silicon (Si), sheet by DFT-PBEsol (remark: without LO-TO splitting) → highest phonon wavenumber at q = 0 (without LO–TO splitting) 592 1/cm
CdIrO6Sr3 (space group R-3c) by DFT (LDA) → volume per atom 13.5 Å3/atom
Hg3STe2 (space group I-4m2) by MACE-MPA-0 (machine-learned potential) → ΔEf -0.15 eV atom⁻¹
In2Ru (space group Fddd) by SCAN → DOS near EF (about ±0.2 eV) 0.101 states/eV per atom
t-zirconia, +0.8% uniaxial strain along [100] by rigid-ion Morse (force field) (remark: doubtful) → strain energy 0.738 meV/atom, σ (uniaxial, tension positive) 2.664 GPa
BiCu4In (space group F-43m) by WC → ΔEf 0.09 eV atom⁻¹
BaMnSb2 (space group I4/mmm) by WC → volume per atom 29.0 Å3/atom; vs measured: volume 31.22 Å³/atom (diffraction)
ordered BiTe0.5Se0.5 (space group P3m1), +1.5% uniaxial strain along [11-20] by DFT (LDA) → calculated band gap Eg 0.00 eV
β′-AgZn, +1% uniaxial strain along [111] by DFT-PBE → a-axis lattice constant 3.189 Å, calculated density 8.875 g/cc, ⟨dNN⟩ 2.753 Å, minimum first-shell distance around Ag 2.753 Å, d_max from Ag to its first coordination shell 2.785 Å, mean transverse normal strain -0.278 %; vs measured: unstrained AgZn (Pm-3m): a = 3.156 Å (diffraction)
tungsten sulfoselenide (WSeS) (space group P-6m2), -2.25% uniaxial strain along [11-20], other dimensions held by PBE+D3(BJ) → ⟨dNN⟩ 2.451 Å, minimum first-shell distance around S 2.400 Å, d_max from S to its first coordination shell 2.422 Å
AuCuO (space group Cmme) by PBE+U → effective mass of electrons 0.55 m₀
barium hexafluorostannate (BaSnF6) (space group R-3) by DFT-r2SCAN → effective mass of electrons 0.65 m₀
AlAs3In5P3 (space group P3m1), +3.6% shear strain between [11-20] and [1-100] by DFT-PBEsol → strain energy 3.618 meV/atom, shear component of the stress tensor 1.240 GPa
CN3Ta4 (space group Cmmm) by DFT-PBEsol → ΔEf -0.99 eV atom⁻¹
molybdenum diselenide (MoSe2), sheet, +1% biaxial strain in its plane by DFT-PBE → minimum optical phonon frequency ω_min at the Γ point (imaginary modes negative) 160.8 1/cm
CuPt-ordered InP0.5As0.5 by GFN1-xTB (tight binding) (remark: without LO-TO splitting) → highest phonon wavenumber at q = 0 (without LO–TO splitting) 327 1/cm
tetragonal strontium carbide (space group I4/mmm) by DFT-PBE → volume per atom 19.2 Å3/atom; vs measured: volume 19.09 Å³/atom (diffraction)
In2N3Y (space group P-3m1), on the lattice of YSc2N3 by PET-MAD-S 1.6 (machine-learned potential) → modulus of rigidity (Hill average) 118.9 GPa, VRH-averaged elastic modulus E 305.3 GPa, C11 416.0 GPa, C12 161.7 GPa, C13 140.8 GPa, C33 404.4 GPa
BiCl6Cs2Li (space group P4/mmm) by HSE06@PBE → calculated band gap Eg 2.36 eV
SbSe3 (space group P4/mmm), +3.6% shear strain between [001] and [100] by DFT-r2SCAN (remark: without LO-TO splitting) → highest phonon wavenumber at q = 0 (without LO–TO splitting) 117 1/cm
VWN2Se2 (space group P4/mmm), +3% biaxial strain in the (001) plane by PBE+D3(BJ) → total magnetic moment per atom 0.22 μB per atom
Al2GaSb3 (space group Imm2), -2% uniaxial strain along [010] by DFT-PBE → reciprocal of the direction-averaged inverse hole effective mass 0.110 m₀, strain energy 2.987 meV/atom, σ (uniaxial, tension positive) -1.574 GPa
ordered Cd0.5Zn0.5WO4 (space group P2), +0.8% biaxial strain in the (100) plane by DFT-PBE → strain energy 0.893 meV/atom, mean biaxial stress (tension positive) 1.426 GPa
ordered W0.5Mo0.5 (space group R-3m) by AM05 → DOS near EF (about ±0.2 eV) 0.777 states/eV per atom, average vF 6.645 10⁵ m/s
AsIn4NP2 (space group R3m) by GFN1-xTB (tight binding) (remark: without LO-TO splitting) → highest phonon wavenumber at q = 0 (without LO–TO splitting) 403 1/cm
Ba2O6TaTi (space group P4/mmm) by revTPSS → calculated band gap Eg 0.00 eV
high quartz (silica) by SevenNet-0 (machine-learned potential) → E − E(P3221) 3.36 meV/atom
Ag3Pt (space group P2/m) by DFT-PBE → calculated density 12.51 g/cc, ⟨dNN⟩ 2.808 Å, a-axis lattice constant 2.814 Å, unit-cell edge length b 4.786 Å, unit-cell parameter c 5.127 Å, lattice parameter β (conventional cell) 94.39 deg
PtSe2, sheet by PET-OMat-S (machine-learned potential) (remark: without LO-TO splitting) → highest phonon wavenumber at q = 0 (without LO–TO splitting) 222 1/cm
ordered InP0.4As0.4Sb0.2 (space group Imm2), -3% biaxial strain in the (001) plane by DFT (LDA) → strain energy 13.30 meV/atom, mean biaxial stress (tension positive) -2.658 GPa
Bi2FeO6Ti (space group Amm2) by DFT-PBE → calculated density 6.552 g/cc, ⟨dNN⟩ 1.936 Å, a-axis lattice constant 7.160 Å, unit-cell edge length b 6.321 Å, unit-cell parameter c 6.918 Å, average of the 6 shortest interatomic distances from the Ti site 2.222 Å
F5InOSb (space group C2/m), +4.5% shear strain between [001] and [010] by DFT-PBEsol → effective mass of electrons 0.39 m₀